MoAu3 [P63/mmc]; PET-OMat-S (machine-learned potential) (remark: without LO-TO splitting); maximum zone-center phonon frequency (no LO-TO splitting): 175 cm-1
CuGa2Te4 [P-42m]; GGA-PBEsol (remark: without LO-TO splitting); maximum zone-center phonon frequency (no LO-TO splitting): 227 cm-1
HfCoNiSi3 [R3m], +1% biaxial strain in the (0001) plane; r²SCAN (remark: without LO-TO splitting); maximum zone-center phonon frequency (no LO-TO splitting): 341 cm-1
Heusler ScCu2In [Fm-3m]; HSE (remark: without LO-TO splitting); maximum zone-center phonon frequency (no LO-TO splitting): 233 cm-1
RuIr2Si2 [P-3m1]; HSE (remark: without LO-TO splitting); maximum zone-center phonon frequency (no LO-TO splitting): 388 cm-1
KRhO2 [R3m]; MACE-MPA-0 (machine-learned potential) (remark: without LO-TO splitting); maximum zone-center phonon frequency (no LO-TO splitting): 434 cm-1
Cs2TiSe3 [Cmcm], ε_biax = +2% in the (010) plane, all other strains zero; HSE (remark: without LO-TO splitting); maximum zone-center phonon frequency (no LO-TO splitting): 359 cm-1
Zr2MnFeRu4 [I4/mmm]; PET-OMat-S (machine-learned potential) (remark: without LO-TO splitting); maximum zone-center phonon frequency (no LO-TO splitting): 256 cm-1
B2 iron monosilicide, ε_biax = +2% in the (110) plane, all other strains zero; CHGNet 0.3.0 (machine-learned potential) (remark: without LO-TO splitting); maximum zone-center phonon frequency (no LO-TO splitting): 85 cm-1 [lab value: unstrained FeSi (cubic B20, P213): highest zone-centre phonon = 454 cm⁻¹ (single crystal, 4 K, far-infrared reflectivity)]
NaPSSe2 [Immm]; PET-OMAD-S (machine-learned potential) (remark: without LO-TO splitting); maximum zone-center phonon frequency (no LO-TO splitting): 511 cm-1
Bi2O2Te [I4/mmm], +3% uniaxial strain along [001], other dimensions held; PET-MAD-S 1.6 (machine-learned potential) (remark: without LO-TO splitting); maximum zone-center phonon frequency (no LO-TO splitting): 390 cm-1
BaPb2F6 [Immm]; GGA-PBEsol (remark: without LO-TO splitting); maximum zone-center phonon frequency (no LO-TO splitting): 311 cm-1
LiTaOsGe [F-43m]; WC (remark: without LO-TO splitting); maximum zone-center phonon frequency (no LO-TO splitting): 436 cm-1
MgYPtGe2 [I-4m2]; r²SCAN (remark: without LO-TO splitting); maximum zone-center phonon frequency (no LO-TO splitting): 315 cm-1
GaBNP [P3m1], at a pressure of 2 GPa; r²SCAN (remark: without LO-TO splitting); maximum zone-center phonon frequency (no LO-TO splitting): 881 cm-1
Ti3Pd5 [P4/mmm], (001) in-plane biaxial strain of +3%; MEAM (force field) (remark: without LO-TO splitting); maximum zone-center phonon frequency (no LO-TO splitting): 273 cm-1